With HSE, we obtain for Ba2H2BrF (P3m1) a computed E_g (direct) of 4.15 eV.
Calculations on sodium orthovanadate (Na3VO4) (Pmn21) with HSE yield a computed E_g (direct) of 5.82 eV.
With HSE, we obtain for NaHSe (R3m) a computed E_g (direct) of 3.60 eV.
With HSE, we obtain for phenakite-type Be2GeO4 a computed E_g (direct) of 6.22 eV.
With HSE, we obtain for SrHgTi2O6 (P42/nmc) a computed E_g (direct) of 3.08 eV.
Calculations on KNa2AgBr4 (P4/mmm) with HSE yield a computed E_g (direct) of 3.79 eV.
Calculations on Cu2ZrCl6 (P-3) with HSE yield a computed E_g (direct) of 3.07 eV.
With r²SCAN, we obtain for LiCuBeSe2 (P-4m2) a computed E_g (direct) of 1.97 eV.
Calculations on NaTaS2 (P63/mmc) with HSE yield a computed E_g (direct) of 1.92 eV.
Calculations on Al(IO3)2F (P4bm) with HSE yield a computed E_g (direct) of 4.72 eV.
Calculations on SrMg5As4 (P-3m1) with HSE yield a computed E_g (direct) of 1.94 eV.
With r²SCAN, we obtain for SbNTeO7 (C2) a computed E_g (direct) of 2.09 eV.
With HSE, we obtain for lithium tetraiodoaluminate (LiAlI4) (Pc) a computed E_g (direct) of 4.53 eV.
Calculations on SrCu2O4 (Cmmm) with r²SCAN yield a computed E_g (direct) of 1.29 eV.
Calculations on KMgBO3 (C2/m) with r2SCAN+rVV10 yield a computed E_g (direct) of 4.19 eV.
Calculations on Cs3Ge3SbCl12 (R3m) with r2SCAN+rVV10 yield a computed E_g (direct) of 1.72 eV.
Calculations on MgGa2As2Se2S2 (P-3m1) with HSE yield a computed E_g (direct) of 0.99 eV.
With r2SCAN+rVV10, we obtain for BaGeSe3 (P21) (non-spin-polarized) a computed E_g (direct) of 1.80 eV.
With HSE, we obtain for K2PdBr4 (P4/mmm) a computed E_g (direct) of 2.52 eV. Experiment gives it an optical gap of 1.82 eV (single crystal, 8 K, optical absorption).
Calculations on bismuth metasilicate (Bi2SiO5) (Cmc21) with HSE yield a computed E_g (direct) of 4.02 eV.
With HSE06+D3, we obtain for In3AsSe3 (R3m) a computed E_g (direct) of 0.17 eV and a ρ of 5.75 g cm⁻³.
With r²SCAN, we obtain for B1 potassium hydride a computed E_g (direct) of 3.88 eV.
With HSE, we obtain for KInCl3 (R-3) a computed E_g (direct) of 3.61 eV.
With HSE, we obtain for CsTa2O5F (Imma) a computed E_g (direct) of 4.60 eV.
With HSE, we obtain for (NH4)2Te (Fm-3m) a computed E_g (direct) of 3.96 eV.
Calculations on AuAsTe2 (P3m1) with HSE yield a computed E_g (direct) of 0.52 eV and a ρ of 7.86 g cm⁻³.
Calculations on BePO2N (Cc) with HSE yield a computed E_g (direct) of 8.18 eV.
Calculations on NO2Cl (Cmcm) with optB86b-vdW yield a computed E_g (direct) of 2.87 eV.
With HSE, we obtain for LiAg3O2 (Ibam) a computed E_g (direct) of 1.86 eV, a ρ of 7.03 g cm⁻³ and an energy above the lowest-energy combination of other phases of 7 meV atom⁻¹. Experiment gives LiAg3O2 (Ibam) a density of 7.04 g/cm³.
Calculations on (H3O)GeCl3 (R3) with HSE yield a computed E_g (direct) of 4.18 eV.
With HSE, we obtain for Pb2OF2 (P-4m2) a computed E_g (direct) of 1.45 eV.
Calculations on SrAgAsO4 (Cmcm) with HSE yield a computed E_g (direct) of 4.13 eV, a ρ of 5.17 g cm⁻³ and an energy above the lowest-energy combination of other phases of 10 meV atom⁻¹.